formula; symmetry; experimental value; method; result
AsIr₂SbTe₂; P2₁, #4; -; r2SCAN+rVV10; enthalpy of formation -0.47 eV/atom
PtS₂; P6₃mc, #186; PtS2 (P-3m1): volume 18.26 Å³/atom (diffraction); optB86b-vdW; volume per atom 19.3 Å3/atom
Rb₂S₄TaTl; Ama2, #40; -; r2SCAN+rVV10; "crystal density 4.68 g/cm³; crystal binding energy relative to isolated atoms 4.32 eV/atom"
Hg₆Se₁₁Si₃; P1, #1; -; r2SCAN meta-GGA; "crystal density 6.41 g/cm³; formation energy with respect to competing phases 43 meV per atom; crystal binding energy relative to isolated atoms 2.55 eV/atom"